[r²SCAN] TiAu2 (space group Immm): formation energy = -0.49 eV/atom
[r²SCAN+D3] MgF2·4H2O (space group P21/c, monoclinic): formation energy = -1.59 eV/atom
[PBE] rutile osmium(IV) oxide: formation energy = -0.89 eV/atom; vs experimental value: formation enthalpy -294.7 kJ/mol (298 K, Kubaschewski thermochemical tables)
[r²SCAN] Na4HgCd2Al (space group P-4m2, tetragonal), nonmagnetic calculation: formation energy = -0.09 eV/atom